Calculated properties

Q: What does r²SCAN give for Ni$_3$Pt$_4$Zn$_2$ (space group #12)?
A: The atomic volume is 13.3 Å^3/atom.

Q: What does r²SCAN give for YZr2Ga9 (space group P4/mmm)?
A: The atomic volume is 17.7 Å^3/atom.

Q: What does r²SCAN+rVV10 give for C$_{12}$H$_{12}$FNO$_3$ (space group #2)?
A: The atomic volume is 9.0 Å^3/atom.

Measurements on FeRh18Zn10B8 (P4/mbm) find a volume of 12.13 Å³/atom (diffraction).
Task: estimate the r²SCAN result for FeRh$_{18}$Zn$_{10}$B$_8$ (space group #127).
Answer: atomic volume 12.1 Å^3/atom

Q: What does r²SCAN+rVV10 give for ScPSe$_3$S (space group #2)?
A: The atomic volume is 24.6 Å^3/atom.

Task: estimate the r²SCAN result for Hf$_2$TaIn (space group #123).
Answer: atomic volume 20.8 Å^3/atom

Task: estimate the r²SCAN result for Fe$_3$Ni (space group #123).
Answer: atomic volume 11.6 Å^3/atom

In experiments on Rb2CuCr4O14·2H2O (P-1), the volume is 14.11 Å³/atom (diffraction).
Task: estimate the r²SCAN+U result for Rb$_2$CuCr$_4$O$_{14}$·2H$_2$O (space group #2).
Answer: atomic volume 14.1 Å^3/atom

Experiment gives MnS2 (Pa-3) a volume of 18.76 Å³/atom (diffraction).
Q: What does r²SCAN give for MnS2 (space group Fd-3m)?
A: The atomic volume is 18.6 Å^3/atom.

Q: What does r²SCAN give for Sr$_3$Pd$_3$Zn (space group #12)?
A: The atomic volume is 25.3 Å^3/atom.

Task: estimate the r²SCAN result for Zr8Sn2Sb (space group C2/m).
Answer: atomic volume 22.6 Å^3/atom

Q: What does r²SCAN give for TmIrGe (space group #62)?
A: The atomic volume is 18.0 Å^3/atom.

Task: estimate the r²SCAN result for LaIrGeN (space group #129).
Answer: atomic volume 17.5 Å^3/atom

Task: estimate the r²SCAN result for HfPd6Cu (space group P4/mmm).
Answer: atomic volume 15.0 Å^3/atom

Q: What does r²SCAN give for MgPd4In (space group Cmmm)?
A: The atomic volume is 15.9 Å^3/atom.

Task: estimate the r²SCAN+U+rVV10 result for Tl$_2$MgMnBr$_6$ (space group #14).
Answer: atomic volume 28.6 Å^3/atom